DFT results

DFT (PBEsol) run on TiTaAg2 [P-6m2], on the lattice of TiTaCu2 (remark: doubtful) finished: mean magnitude of the group velocity on the Fermi surface = 2.950 10⁵ m/s
MS2 run on SrGaGeH [P3m1], (0001) plane strained biaxially by +2% finished: average volume per atom = 19.7 Å³/atom
DFT (PBEsol) run on In2BP2As [I-4m2] finished: formation energy = 0.10 eV per atom
MS2 run on SiSn [P-6m2], +0.75% biaxial strain in the (0001) plane finished: calculated band gap = 0.45 eV
LAK run on YAl2 [Fd-3m] finished: formation energy = -0.59 eV per atom; vs measured: formation enthalpy = -151 kJ/mol (298 K)
DFT (PBEsol) run on hexagonal NbB2, at 6 GPa finished: volume change = -1.900 %
DFT (PBE) run on heazlewoodite (Ni3S2) finished: DOS near E_F (about ±0.2 eV) = 0.419 states/eV per atom
PBEsol+D3(BJ) run on wurtzite AlN [P63mc], (0001) plane strained biaxially by +0.5% finished: calculated band gap = 4.07 eV; vs measured: unstrained AlN (adamantine, P63mc): band gap = 6.2 eV (300 K)
DFT (PBEsol) run on Ga2PN [P-4m2] finished: compression modulus = 118 GPa
DFT (PBEsol) run on BV2 [P-3m1] finished: calculated band gap = 0.00 eV
r2SCAN meta-GGA run on B2 CoAl [Pm-3m], +2.25% axial strain in the [110] direction (remark: doubtful) finished: mean magnitude of the group velocity on the Fermi surface = 2.870 10⁵ m/s
DFT (PBEsol) run on rhombohedral KNbO3 finished: length of lattice vector a = 5.657 angstrom, c lattice constant = 6.946 angstrom, volumetric mass density = 4.659 g/cm3, ⟨d_NN⟩ = 2.072 angstrom; vs measured: KNbO3 (rhombic, Amm2): density = 4.64 g/cm³
DFT (PBEsol) run on Sn3Si5 [P-4m2] finished: volumetric mass density = 4.117 g/cm3, ⟨d_NN⟩ = 2.514 angstrom, length of lattice vector a = 4.132 angstrom, c lattice constant = 11.73 angstrom, mean distance d_avg of the 4 nearest atoms from the Sn site = 2.574 angstrom
DFT (PBEsol) run on TiSiC2 [P3m1] finished: average volume per atom = 11.5 Å³/atom
r2SCAN meta-GGA run on rock-salt TaC, (001) plane strained biaxially by +0.5% finished: DOS near E_F (about ±0.2 eV) = 0.307 states/eV per atom, mean magnitude of the group velocity on the Fermi surface = 9.885 10⁵ m/s, Drude plasma energy ħω_p averaged over directions = 8.387 eV, basal-plane Drude plasma energy ħω_p = 8.387 eV, free-carrier plasma energy in the c direction = 8.386 eV, ρ_0λ averaged over transport directions = 7.038 10⁻¹⁶ Ω m²; vs measured: unstrained TaC (Fm-3m): plasma energy = 7.9 eV (fit to optical phase data)
DFT (PBEsol) run on LuCdGe [P63mc] finished: c-axis resistivity–mean free path product = 16.12 10⁻¹⁶ Ω m²